We ran DFT (PBEsol) on Hg substituting for Ag in Ag2ClBr in R-3m (1 in 14) and found that its substitutional energy is 0.5 eV. When the (100) surface of SiO2 in P21 (8.7 Å film) is calculated with DFT (PBEsol), the mean NN distance is 1.620 Å, the film thickness t from the outermost nuclear positions is 5.415 Å and the closest atom–atom distance is 1.594 Å. We ran TPSS on a 2D form of SnPtSe2S2 and found that its E_vac − E_CBM is 4.6 eV. We ran DFT-LDA on monoclinic ZrTiSi2 in P21/m and found that its lowest Γ-point phonon frequency excluding acoustic modes (imaginary reported as negative) is 161.5 1/cm. We ran DFT (PBE) on the tetragonal MnCuZn2(110) surface in P4/mmm (5.8 Å film) and found that its specific surface energy is 1.4 J m⁻². We ran RPBE on C at the N position (CN) (site 5 of 6) in trigonal GaAlN2 in P3m1 (5.56% C) and found that its maximum local spin moment is 0.161 Bohr magnetons. When Ga5AlN4P2 in P3m1 is calculated with PET-MAD-S 1.6 (machine-learned potential), the K0 is 138 GPa. When cubic Y3HoN4 in Pm-3m is calculated with DFT (PBE) (remark: doubtful: it includes the strain energy of another functional's geometry), the E_mix (ref. HoN and YN, both Fm-3m) is 8.903 meV atom⁻¹. When the β-Sn3N4(0001) surface in P63/m (8.6 Å film) is calculated with DFT (PBEsol), the IP is 5.8 eV. Experimentally, Sn3N4 (Fd-3m) has an ionisation energy of 5.9 eV (film). When Suzuki phase Na6MnCl8 is calculated with DFT (PBEsol), the maximum local spin moment is 4.841 Bohr magnetons. We ran DFT (PBE) on Sb at the Se position (SbSe) (site 1 of 2) in tetragonal KNaLi2Se2 in P4mm (1 in 8) and found that its total magnetic moment per cell is 1 Bohr magnetons and its maximum local spin moment is 0.267 Bohr magnetons. When cubic Sn5Si3 in P-43m is calculated with r2SCAN meta-GGA, the calculated electronic gap between occupied and empty levels is 0.148 eV. When a (0001) slab of NbSi2 (about 9 Å thick, with Ti for the outermost Nb) is calculated with DFT-LDA, the work function is 4.1 eV. We ran HSE06 hybrid DFT on the trigonal GaBP2(11-20) surface in P3m1 (5.2 Å film) and found that its calculated band gap is 0.7 eV. When the L12 TiPt3(111) surface in Pm-3m (11.3 Å film) is calculated with PET-OMat-S (machine-learned potential), the specific surface energy is 1.6 J m⁻². When the (11-20) surface of InGa3C3 in P-6m2 (5.2 Å film) is calculated with DFT (PBEsol), the mean NN distance is 2.019 Å, the film thickness t from the outermost nuclear positions is 3.960 Å and the closest atom–atom distance is 1.960 Å.